Computed values

- rhombohedral Mg<sub>4</sub>AlSb (R-3m), (11-20) surface plane, 4.7 Å film: PBEsol ionization potential 3.69 eV
- BeO (P42/mnm), (001) surface, 12.1 Å film: PBEsol ionization potential 7.02 eV
- rhombohedral ordered InSe<sub>0.5</sub>S<sub>0.5</sub> (R3m), two-dimensional (2D) nanosheet, 2 layers: RPBE+D3 (remark: doubtful) ionization potential 5.97 eV
- rhombohedral ordered Si<sub>0.5</sub>Ge<sub>0.25</sub>Sn<sub>0.25</sub> (R3m), (11-20) surface plane, 4.1 Å film, hydrogen-capped: r²SCAN ionization potential 5.17 eV
- MoSeTe, two-dimensional (2D) nanosheet: HSE06@PBE (remark: doubtful) ionization potential 4.89 eV
- Ga4AlSb5 (Imm2), (100) surface, 4.3 Å film: PBEsol ionization potential 4.89 eV
- NiSnO2, sheet: PBEsol ionization potential 4.20 eV
- sphalerite (zinc(II) sulfide), (110) surface plane, 3.9 Å film: HSE06@PBE ionization potential 6.99 eV [lab value: ionisation energy 7.5 eV ((110) face, photoemission)]